DFT results

With r2SCAN meta-GGA, we obtain for CNZr2 in #59 a density of states within about 0.2 eV of the Fermi level of 0.205 states/eV per atom.

Calculations on CdLi2MgSb2 in #115 with DFT (PBEsol) yield an elastic constant C13 of 27.45 GPa, an elastic constant C33 of 67.38 GPa, an elastic constant C44 of 29.18 GPa, a Poisson's ratio (Hill average) of 0.244, a longitudinal speed of sound in a polycrystal of 4.065 km/s and a transverse speed of sound in a polycrystal of 2.365 km/s.

With HSE06 hybrid DFT, we obtain for PdPtRhZr in #47 an energy of formation of -1.04 eV per atom.

Calculations on AuPSr in #187 with DFT (PBEsol) yield a computed band gap of 0.00 eV.

Calculations on wolframite InTaO4 in P2/c with MACE-MPA-0 (machine-learned potential) yield a volume of 12.5 Å³ per atom. Measurements on it find a volume of 11.98 Å³/atom (diffraction).

Calculations on cubic Laves phase Co2Ti (+3% biaxial strain in the (110) plane) with MS-PBEl yield a volume of 12.3 Å³ per atom. Experimentally, unstrained Co2Ti (Fd-3m) has a volume of 12.55 Å³/atom (diffraction).

Calculations on VHfS4 in P-6m2 with DFT-LDA yield a density of states within about 0.2 eV of the Fermi level of 0.449 states/eV per atom, a spin polarisation near the Fermi level of -45.34 % and a largest spin moment on one atom of 0.550 μB.

Calculations on chalcopyrite AgSe2Tl with PET-MAD-S 1.6 (machine-learned potential) yield a bulk modulus of 47 GPa.

With DFT (PBEsol), we obtain for AgMgSc4 in #123 an energy of formation of -0.08 eV per atom.

With r2SCAN meta-GGA, we obtain for Y3TiO in Pm-3m a density of 4.884 g/cm³, a mean distance to the nearest neighbour of 2.613 Å, a lattice constant a of 4.826 Å and a mean distance from the Ti site to its 12 nearest neighbours of 3.413 Å.

Calculations on Cu2PtRh in #225 with PBEsol+SOC yield a computed band gap of 0.00 eV.

Calculations on AlGeRu2 in #123 with r2SCAN meta-GGA yield a density of states within about 0.2 eV of the Fermi level of 0.473 states/eV per atom, a mean Fermi velocity of 5.051 10⁵ m/s, a Drude plasma energy (mean over directions) of 6.664 eV, a Drude plasma energy (in the basal plane) of 6.795 eV, a Drude plasma energy (along c) of 6.396 eV and a resistivity times mean free path, ρλ (mean over directions) of 9.218 10⁻¹⁶ Ω m².

Calculations on As4Br4SSe3 in #8 with HSE06+D3 yield a volume of 27.6 Å³ per atom.

Calculations on C4CdHgN4S4 in #82 (+3% uniaxial strain along [100], other dimensions held) with SCAN0 yield a computed band gap of 4.42 eV. Measurements on unstrained C4CdHgN4S4 (I-4) find a band gap of 3.27 eV.

With DFT (PBEsol), we obtain for Ga2Al2B3P7 in I-4m2 (remark: doubtful) a static permittivity of 11.7.

Calculations on skippenite (Bi2Se2Te) in R-3m (at 1.5 GPa) with r²SCANh yield a computed band gap of 1.26 eV. In the lab, Bi2Se2Te (alloy, R-3m) at ambient pressure shows a band gap of 0.25 eV (ARPES at 10-80 K).